Simulation summary

NbSi2 in Cmcm | r2SCAN | volume 15.0 Å³/atom; vs expt.: NbSi2 (P6222): volume = 14.60 Å³/atom (diffraction)
NaLuTi$_2$O$_6$ in Pmn2$_1$, #31 | HSEsol | computed band gap 4.13 eV
Zr$_2$CO in C2/c, #15 | r2SCAN | phonon-limited resistivity at 300 K along the best direction in r2SCAN, with any correction for spin-orbit coupling 16.52 μΩ cm
CuTaO3 in R-3c | r2SCAN, harmonic | lowest optical phonon at Γ (negative if imaginary) by r2SCAN 37 cm⁻¹ | highest phonon at Γ without the LO shift by r2SCAN 847 cm⁻¹ | lowest phonon among the waves that double the cell (negative if imaginary) by r2SCAN -16 cm⁻¹ | most imaginary phonon (negative, or 0 if there is none) by r2SCAN -16 cm⁻¹ | top of the phonon spectrum by r2SCAN 847 cm⁻¹
In$_2$AsP in P$\bar{4}$m2, #115 | TASK | computed excess of the least direct gap over the band gap in TASK 0.00 eV
OsAsP in P2/m, #10 | ensemble Monte Carlo (on r2SCAN's valleys corrected by HSE06) | fall of the electrons' velocity between the field of its maximum and twice that field 16 % | maximum drift velocity of electrons 0.94 10⁷ cm/s | field at which electrons reach 90% of their maximum velocity 75 kV/cm | electron mobility along the field by Monte Carlo 200 cm²/(V s) | mean energy of electrons at 100 kV/cm 0.138 eV | mean velocity of electrons over their first 50 nm at 100 kV/cm 0.97 10⁷ cm/s
monazite-type lanthanum orthoarsenate | HSE06 | net moment 0.00 μB/atom
imiterite (Ag$_2$HgS$_2$) | r2SCAN+rVV10 | shear modulus 14 GPa | Young's modulus 41 GPa
(1 0 0)-oriented CsCl-type ScCd surface | r2SCAN | surface energy 1.39 J/m2
Ti$_4$GaSn in P$\bar{6}$m2, #187, gap: HSE06, wavelength: 193, period: 100, width: 30, height: 150 | PBEsol, with independent particles | film's refractive index n at 193 nm 1.80 | film's extinction coefficient k at 193 nm 2.39
Ba2BiInS5 in Cmc21 | r2SCAN+rVV10 | density 5.15 g/cm³ | energy above competing phases -21 meV/atom | cohesive energy 4.30 eV/atom; vs expt.: density = 5.118 g/cm³ (single crystal, 293 K, X-ray density, single-crystal X-ray diffraction)
Cs$_2$Li$_2$SiO$_4$ in P$\bar{1}$, #2 | r2SCAN, at 300 K with vibrations | volume at 300 K with vibrations by r2SCAN 16.31 Å³ per atom